DFT results

| compound | space group | case | functional | remark | result | measured |
|---|---|---|---|---|---|---|
| FeCo2Pd | P4mm | - | PET-OMat-S (machine-learned potential) | - | G_Hill 69.29 GPa; E_VRH 182.5 GPa; second-order elastic constant C11 275.6 GPa; second-order elastic constant C12 69.53 GPa; second-order elastic constant C13 145.3 GPa; second-order elastic constant C33 227.0 GPa | - |
| cuprite (cuprous oxide) | - | -1.5% uniaxial strain parallel to [111] | HSE06+D3(BJ) | - | calculated band gap 2.09 eV | unstrained Cu2O (cubic, Pn-3m): band gap = 2.17 eV (298 K) |
| alpha-GeTe | R3m | - | r2SCAN | - | volume 27.9 Å³/atom | GeTe (Fm-3m): volume = 27.16 Å³/atom (diffraction) |
| Al4P2AsSb | Pmm2 | +2% uniaxial strain parallel to [010] | PBEsol | - | lattice parameter along the a axis 4.024 Å; lattice parameter b 8.221 Å; unit-cell edge length c 5.623 Å; mass per unit volume 3.272 g cm⁻³; mean NN distance 2.440 Å; d_min(Al–first shell) 2.406 Å | - |
| La2YAlO6 | R-3 | - | LDA | - | bulk modulus K 169 GPa | - |
| cotunnite (lead chloride) | Pnma | ε_biax = +3.6% in the (010) plane, all other strains zero | PBE | - | electron band mass 0.89 m₀ | - |
| Be3ZnO4 | Amm2 | +1.5% uniaxial strain along [010] | HSE06@PBE | - | calculated direct gap Eg,dir 5.415 eV | - |
| GaAl3N4 | P3m1 | -1.5% biaxial strain in the (0001) plane, other dimensions held | GW (G0W0 from PBEsol) | - | calculated band gap 5.01 eV | Al0.75Ga0.25N (alloy, wurtzite, P63mc): band gap = 5.25 eV (film, 300 K, deep-UV photoluminescence) |
| shandite Ni3Pb2S2 | - | under biaxial strain of +1.5% in the (0001) plane | PBEsol | - | E(ε) − E(0) 2.488 meV atom⁻¹; mean in-plane normal stress in the tension-positive convention 1.646 GPa | - |
| marcasite-type iron diselenide | - | -1.5% uniaxial strain parallel to [001] | PBE | doubtful | maximum first-shell Fe–neighbour separation r_max 2.374 Å; average transverse strain 0.356 % | - |
| Ag2TaNbO6 | R3 | under biaxial strain of +4.5% in the (0001) plane | HSE06@PBE | - | calculated direct gap Eg,dir 3.513 eV | - |
| PbZnSiS4 | R3m | - | LDA | - | density of states N(E) averaged over approximately EF ± 0.2 eV 0.252 states/eV per atom | - |
| La2ScBiO6 | Fm-3m | - | PBEsol | doubtful: the gap is so narrow that the bands may be crossed or inverted | calculated direct gap Eg,dir 0.290 eV | - |
| MnFe2Ni3 | Pmma | - | PBE | - | lattice parameter along the a axis 5.057 Å; lattice parameter b 2.523 Å; unit-cell edge length c 10.72 Å; mass per unit volume 8.322 g cm⁻³; mean NN distance 2.518 Å; d_min(Mn–first shell) 2.523 Å | - |
| RuCo2NiSi8 | P2/m | under biaxial strain of +0.5% in the (001) plane | PBEsol | doubtful: the average over energy may be far from the value at the Fermi level itself, and can even change the other way | density of states N(E) averaged over approximately EF ± 0.4 eV 0.341 states/eV per atom | - |
| rutile cobalt(II) fluoride | - | under biaxial strain of -2.4% in the (001) plane | PBE+U | - | largest atomic spin magnetic moment 2.798 μB | unstrained CoF2 (P42/mnm): ordered moment = 2.57 μB (for Co, at a low temperature) |
| TaRuN2 | P-6m2 | - | PET-OMat-S (machine-learned potential) | without LO-TO splitting | ω_max(Γ) 577 cm⁻¹ | - |
| GaAlP2 | Cm | +1.6% biaxial strain in the (001) plane, other dimensions held | GFN1-xTB (tight binding) | - | E(ε) − E(0) 5.513 meV atom⁻¹; mean in-plane normal stress in the tension-positive convention 2.431 GPa | - |
| InGa3Se2S2 | P3m1 | under biaxial strain of -0.75% in the (0001) plane | PBE+D3(BJ) | - | volume 24.0 Å³/atom | - |
| Ag2GaAlS4 | C2 | - | PBEsol | - | calculated band gap 1.37 eV | - |
| SiGe | R-3m | +2% uniaxial strain along [11-20] | PBEsol | - | lowest zone-center optical phonon frequency (negative if imaginary) 71.23 cm⁻¹ | - |
| alpha-silicon nitride | - | -1.2% uniaxial strain parallel to [0001] | PBE | - | average transverse strain 0.267 % | - |
| cubic perovskite cesium magnesium fluoride | - | ε = +3% along [111], all other strain components zero | PBE | - | electron band mass 0.44 m₀ | - |
| Eu5Ta4O15 | P-3m1 | - | PBE+U | - | lattice parameter along the a axis 5.709 Å; unit-cell edge length c 11.66 Å | - |